At the HSE12s level, Sc₄La₂Ge₃O₂ (I4/mmm, #139) shows a computed bandgap of 0.00 eV.
At the HSE06+D3 level, Bi₅SbSe₂Te₇ (Cm, #8) shows a computed bandgap of 0.61 eV.
According to HISS, LiO (Pnma, #62) has a computed bandgap of 5.78 eV. Experiment gives LiO (P63/mmc) an optical gap of 3.0 eV (powder, 295 K, UV/Vis diffuse reflectance).
According to HISS, BaBi2O4 (R-3m) has a computed bandgap of 3.54 eV.
According to hybrid DFT (HSE06), InHf₂B₂(110) (Cmmm, #65) (12.1 Å thick) has a computed bandgap of 0.00 eV.
According to hybrid DFT (HSE06), delafossite AlCuO₂(112̄0) (R3̄m, #166) (5.7 Å thick) has a computed bandgap of 3.01 eV.
According to vdW-DF-cx, Sc8TaSbS4 (Amm2) has a computed bandgap of 0.00 eV.
According to DFT (LDA), CaGa2SiN4 (I-42m) has a computed bandgap of 1.89 eV.